DFT results

formula, space group, case, functional, remark, result, experiment
Lu2Zn2Al4SiGe, Amm2, -, GGA-PBEsol, -, formation energy -0.30 eV per atom, -
Zr5Cr, Cmmm, -, AM05, -, computed band gap 0.00 eV, -
Ga₃Al₂Bi₃Sb₂, #5, under biaxial strain of +1.6% in the (001) plane, r2SCAN meta-GGA, -, longest distance from Ga to its first shell of neighbours 2.766 Å; strain normal to the (001) plane -1.208 %, -
Ag₂PdSn, #38, -, HSE06 hybrid DFT, doubtful: it includes the strain energy of another functional's geometry, formation energy -0.07 eV per atom, -
Mg₄Zn₃O₇, #139, -, HSE06 hybrid DFT, -, computed band gap 3.67 eV, -
CdF₂ (cadmium difluoride), #156, -, r2SCAN+D3(BJ), -, volume 13.4 Å³ per atom, CdF2 (Fm-3m): volume = 13.03 Å³/atom (diffraction)
In₅Al₂P₄As₃, #160, -, r2SCAN meta-GGA, -, volume 25.3 Å³ per atom, -
Fr₂Na₃Br₄Cl, #12, -, GGA-PBEsol, doubtful, hole mass (harmonic mean over directions) 2.436 m_e, -
SrGeP2O8, C2/m, -, HSE06 hybrid DFT, -, computed band gap 6.48 eV, -
Mn3FeAl4, P4/mmm, "+3% biaxial strain in the (110) plane, other dimensions held", GGA-PBEsol, -, "density of states within about 0.2 eV of the Fermi level 0.824 states/eV per atom; largest spin moment on one atom 2.256 μB; mean in-plane stress, positive in tension 8.293 GPa", -
Al4AsBi3, Pmm2, -, r2SCAN meta-GGA, -, formation energy -0.12 eV per atom, -
NiCd, Pnma, -, r2SCAN meta-GGA, -, density of states within about 0.2 eV of the Fermi level 0.599 states/eV per atom, -
Mg₂HgZn₅Se₈, #156, with the lattice vectors of Mg₂HgZn₅S₈, GGA-PBEsol, -, lowest optical phonon at the zone centre (negative if imaginary) -27.02 cm⁻¹, -
Hf₂ZnGa₅, #65, -, PET-MAD-S 1.6 (machine-learned potential), without LO-TO splitting, highest zone-center phonon frequency 228 cm⁻¹, -
SiC, C2/m, -2.4% uniaxial strain along [100], GFN1-xTB (tight binding), -, computed smallest direct gap 0.904 eV, "unstrained SiC (cubic, F-43m): smallest direct gap = 6.0 eV (300 K)"
FeB-type titanium monosilicide, #62, under biaxial strain of -0.5% in the (001) plane, HSE06 hybrid DFT, -, volume 14.5 Å³ per atom, -
GaAlNSb, #9, -, GGA-PBEsol, -, elastic Debye temperature 378.8 K, -
RhNiMg2, P4/mmm, -, r2SCAN meta-GGA, without LO-TO splitting, highest zone-center phonon frequency 344 cm⁻¹, -
AgAuN₄Te₂, #2, under uniaxial strain of -0.75% in the [010] direction, HSE06+D3, -, volume 28.0 Å³ per atom, -
Sr₃CaSb₈, #8, -, r2SCAN meta-GGA, -, transverse speed of sound in a polycrystal 1.906 km/s; elastic Debye temperature 198.9 K, -
TaAlAg₄, #216, -, HISS, -, computed band gap 0.00 eV, -
YZn₂Si₂, #12, -, GGA-PBEsol, -, "density of states within about 0.2 eV of the Fermi level 0.331 states/eV per atom; shear modulus (Hill average) 14.41 GPa; Young's modulus (Hill average) 41.17 GPa; Drude plasma energy (mean over directions) 5.825 eV; resistivity times mean free path, ρλ (mean over directions) 12.52 10⁻¹⁶ Ω m²; Poisson's ratio (Hill average) 0.429", -
TiS₂ (titanium disulphide), #186, under biaxial strain of +1.6% in the (0001) plane, rVV10, -, "energy relative to the unstrained cell 4.719 meV/atom; mean in-plane stress, positive in tension 2.385 GPa", -
BaSrSi₄, #71, -, DFT-LDA, doubtful: it includes the strain energy of another functional's geometry, formation energy -0.41 eV per atom, -